Calculated properties

Q: What does r²SCAN give for Pb2HfZrO6 [P4/mmm, No. 123] (remark: doubtful)?
A: The average electron effective mass is 0.29 m₀.

Q: What does WC give for rhombohedral BaTiO3?
A: The calculated smallest valence-to-conduction band gap at the same k-point is 2.535 eV.
Experimentally, BaTiO3 (tetragonal, P4mm) has a smallest direct gap of 3.13 eV (single crystal, 298 K, from k^2 extrapolation, optical absorption edge).

Q: What does GGA-PBEsol give for IrPtNiAl3 [P4mm, No. 99]?
A: The formation energy is -0.85 eV atom⁻¹.

Task: estimate the HSE06@PBE result for CdGeSi2O7 [C2] (on the lattice of CdSnSi2O7).
Answer: calculated bandgap 3.88 eV

Task: estimate the HSE result for In6PAs5 [P3m1, No. 156].
Answer: calculated bandgap 0.50 eV

Task: estimate the DFT-LDA result for Mo4BCP2 [P-3m1, No. 164].
Answer: mean density of states in a window of roughly ±0.2 eV centred on EF 0.688 states/eV per atom

Q: What does LAK give for ordered CoGe0.25Si0.75 [Pm, No. 6]?
A: The magnetization M is 0.28 Bohr magnetons per atom.

Task: estimate the GGA-PBE result for PbCdSSe [P4/mmm].
Answer: mass density 7.020 g/cm^3, mean NN distance 2.891 Å, unit cell dimension a 4.197 Å, c-axis length 5.782 Å and average distance from the Cd site to its 6 nearest neighbors 2.942 Å

Task: estimate the MACE-MPA-0 (machine-learned potential) result for HfTi2TaO8 [Pm].
Answer: K0 173 GPa

Task: estimate the GFN1-xTB (tight binding) result for SnSiGe [Cm, No. 8] (biaxial ε∥ = +1.6%, (100) plane).
Answer: V/N 26.3 A^3/atom

Task: estimate the r²SCAN result for Ti8C5 [R-3m, No. 166] (biaxial ε∥ = -1.5%, (0001) plane).
Answer: unit cell dimension a 6.035 Å, c-axis length 14.98 Å, mass density 4.671 g/cm^3, mean NN distance 2.101 Å, smallest first-neighbour distance of carbon 2.093 Å and first-shell C bond distance (max.) 2.147 Å
When unstrained Ti8C5 (trigonal ordered, R-3m) is measured, a = 6.115, c = 14.9 Å.

Q: What does GGA-PBEsol give for HFeS2 [Cmcm, No. 63] (6 GPa) (remark: doubtful)?
A: The unit cell dimension a is 3.267 Å, the unit cell dimension b is 14.47 Å, the c-axis length is 4.306 Å, the mass density is 3.946 g/cm^3, the mean NN distance is 1.886 Å and the smallest first-neighbour distance of hydrogen is 1.597 Å.

Q: What does MACE-MPA-0 (machine-learned potential) give for HfNbO4 [Pmmn, No. 59] (remark: without LO-TO splitting)?
A: The ω_max(Γ) is 669 cm⁻¹.

Task: estimate the GGA-PBE result for NbAlN2 [P-3m1, No. 164] (biaxial ε∥ = +1.2%, (0001) plane) (remark: doubtful).
Answer: Fermi velocity averaged over the Fermi surface 4.340 10⁵ m/s

Task: estimate the PET-OMAD-S (machine-learned potential) result for 3C-AlN (biaxial ε∥ = -1%, (111) plane).
Answer: V/N 10.3 A^3/atom
In experiments on unstrained AlN (P63mc), the volume is 10.43 Å³/atom (diffraction).

Q: What does GGA-PBE give for ordered PtGe0.5Si0.5 [Pmn2_1, No. 31] (biaxial ε∥ = +1.5%, (001) plane)?
A: The V/N is 16.4 A^3/atom.